With HSE, we obtain for UZn2P2O10 (C2/m) a formation energy from the elements of -2.46 eV atom⁻¹. With DFT-LDA, we obtain for rhombohedral Al4C3 (R-3m) (+2.25% shear strain between [0001] and [11-20]) a m$_h$* (harmonic average over directions) of 0.766 m_0, an E(ε) − E(0) of 1.939 meV atom⁻¹ and a shear stress τ of 2.447 GPa. Calculations on Pt$_4$Rh$_3$ (Immm) (P = 2 GPa) with r²SCAN yield a V/N of 14.6 Å3/atom. Calculations on AlAuS$_2$ (P4$_2$/m) with WC (remark: doubtful: it relaxed to a cell whose proportions differ from the given one's by over 8%; without LO-TO splitting) yield a highest phonon wavenumber at q = 0 (without LO–TO splitting) of 500 cm^-1. With rSCAN, we obtain for ScNiO3 (R3c) (remark: doubtful: it includes the strain energy of another functional's geometry) a formation energy from the elements of -2.43 eV atom⁻¹. With WC, we obtain for Mg2PdAl (P4/mmm) (-1.2% uniaxial strain along [100]) a N(E) within ~0.2 eV of E$_F$ of 0.347 states/eV per atom and an average v$_F$ of 9.024 10⁵ m/s. Calculations on AlCr$_4$ (I4/m) with PET-OMat-S (machine-learned potential) yield a minimum optical phonon frequency ω$_{min}$ at the Γ point (imaginary modes negative) of 210.0 cm^-1. With GGA-PBEsol, we obtain for PbMgSSe (R3m) (R3m order with 50% unlike pairs) a V/N of 22.9 Å3/atom. Calculations on MgNi2Al (Fm-3m) with MACE-MPA-0 (machine-learned potential) yield a bulk modulus B$_0$ of 124 GPa. Calculations on Bi2O3 (P-421c) (+0.5% biaxial strain in the (001) plane) with PET-OMAD-S (machine-learned potential) yield a V/N of 16.9 Å3/atom. When unstrained Bi2O3 (P-421c) is measured, the volume is 16.91 Å³/atom (diffraction). Calculations on In2NbSbO8 (P2) with HSE yield a calculated E$_g$ (direct) of 4.262 eV. Calculations on TiSe3 (Cmcm) (at 1 GPa) with r2SCAN+D3(BJ) yield a length of lattice vector a of 5.269 Å, a unit-cell edge length b of 18.29 Å, a unit cell dimension c of 3.534 Å, a calculated density of 5.556 g/cm³, an average distance from each atom to its closest neighbor of 2.452 Å and a mean bond length between the Ti site and its 8 nearest neighbours of 2.656 Å. With r²SCAN, we obtain for In4AlP4Sb (Imm2) a polycrystalline transverse sound velocity of 2.675 km s⁻¹ and an elastic Debye temperature θ$_D$ of 298.9 K. With DD-r2SCANH, we obtain for H$_4$Hg$_2$N$_2$BrCl (Pmm2) a calculated E$_g$ (direct) of 4.618 eV. With WC, we obtain for KMgAsO4 (I-4) a calculated energy band gap of 3.95 eV. Calculations on Cu$_3$Co$_4$Fe (Pmmm) (+3% isotropic strain within the (100) plane) with r²SCAN yield a calculated energy band gap of 0.00 eV. Calculations on ZrMgS$_2$ (P6$_3$/mmc) with SOGGA11 (remark: doubtful: the gap is so narrow that the bands may be inverted) yield an average electron effective mass of 0.50 m_0. Calculations on In5Sb3As2 (C2) with r²SCAN yield a mean bond length between the Sb site and its 4 nearest neighbours of 2.829 Å. Calculations on Cd2Zn2SeTe3 (P3m1) with Stillinger-Weber (force field) yield an elastic stiffness c44 of 20.47 GPa, a VRH Poisson's ratio of 0.311, an aggregate compressional wave velocity V$_P$ of 3.715 km s⁻¹, a polycrystalline transverse sound velocity of 1.947 km s⁻¹ and an elastic Debye temperature θ$_D$ of 209.9 K. With HSE, we obtain for GaZr$_6$P$_2$ (P$\bar{6}$2m) (-1.5% isotropic strain within the (0001) plane) a N(E) within ~0.2 eV of E$_F$ of 0.226 states/eV per atom, an E(ε) − E(0) of 7.215 meV atom⁻¹ and a mean biaxial stress (tension positive) of -4.097 GPa. Calculations on Cs2TlBr3 (Immm) with HSE06+BSE yield an E$_b$ (lowest direct exciton) of 1.041 eV, a lowest dipole-allowed exciton energy of 3.618 eV and an index of refraction at 589 nm (excitons included) of 2.073. With LAK, we obtain for TiTa2Mo (Fm-3m) a formation energy from the elements of -0.04 eV atom⁻¹. Calculations on BaLuCuAlO5 (P4mm) with rSCAN yield a calculated energy band gap of 0.00 eV. Calculations on Hf$_3$MgN$_4$ (I4/mmm) (ε_[001] = +1.5%, uniaxial) with r²SCAN yield a V/N of 11.3 Å3/atom. Calculations on Y3As2Bi (P-3m1) (P-3m1 order with 33% unlike pairs) with WC yield a N(E) within ~0.4 eV of E$_F$ of 0.212 states/eV per atom. With HSE, we obtain for In$_3$CuAu$_3$Pd$_2$ (P$\bar{6}$2m) (P = 5 GPa) a N(E) within ~0.2 eV of E$_F$ of 0.239 states/eV per atom. Calculations on Hg$_2$PdK$_2$Cl$_8$ (C2/m) ((100) biaxial strain, ε$_∥$ = +3%, ε$_⊥$ = 0) with DFT-LDA (remark: doubtful: it relaxed to a cell whose proportions differ from the given one's by over 8%) yield a m$_h$* (harmonic average over directions) of 1.631 m_0, an E(ε) − E(0) of 8.765 meV atom⁻¹ and a mean biaxial stress (tension positive) of 1.906 GPa. With r2SCAN+D3(BJ)-ATM, we obtain for C$_7$H$_5$N (Pc) a calculated E$_g$ (direct) of 3.800 eV. Calculations on BiSbSeTe$_2$ (C2) (P = 1 GPa) with GGA-PBEsol yield a length of lattice vector a of 10.63 Å, a unit-cell edge length b of 7.743 Å, a unit cell dimension c of 7.439 Å, a calculated density of 7.506 g/cm³, an average distance from each atom to its closest neighbor of 2.828 Å and a shortest Te–X distance (X in the first shell) of 2.905 Å. With r²SCAN, we obtain for RhCaF$_6$ (R$\bar{3}$m) a formation energy from the elements of -2.62 eV atom⁻¹. Calculations on AlSc$_2$Y$_3$N$_6$ (Pmm2) with MACE-MPA-0 (machine-learned potential) (remark: without LO-TO splitting) yield a highest phonon wavenumber at q = 0 (without LO–TO splitting) of 619 cm^-1. Calculations on AgHg2GaS2Se2 (Cm) with SevenNet-0+D3(BJ) (machine-learned potential) yield a bulk modulus B$_0$ of 46 GPa.